First-principles data

crystal  space group  case  method  remark  result  lab value
pyrochlore Lu2Ge2O7  Fd-3m  -  r2SCAN  -  volume 10.8 Å³ per atom  Lu2Ge2O7 (P41212): volume 12.57 Å³/atom (diffraction)
rock-salt MnO  Fm-3m  -  r2SCAN+U  -  magnetic moment 0.00 μB per atom  -
VBiO4  P3_121  -  r2SCAN  -  density 5.55 g/cm³; cohesive energy 5.04 eV/atom  VBiO4 (pucherite, Pbcn): density 6.57 g/cm³
CuSiF6  P-1  -  r2SCAN+U  the magnetic order is undecided  magnetic moment 0.12 μB per atom  -
Ga2ZnS4  P-42m  -  r2SCAN  -  theoretical band gap 2.54 eV  -
V2B2O5  P-1  -  r2SCAN+U  -  shear modulus 48 GPa; Young's modulus 128 GPa  -
TiPaN3(001) surface  Pnma  -  r2SCAN  -  surface energy 1.58 J/m²  -
NiCo2  P-3m1  double counting: fixed, kelvin: 600  PBEsol+DMFT at 600 K with a fixed double counting  -  magnetic ions' share of the states at the poorer edge of the gap by DMFT, taken as 0 if there is no gap or a wide band sets it 0.00 %  -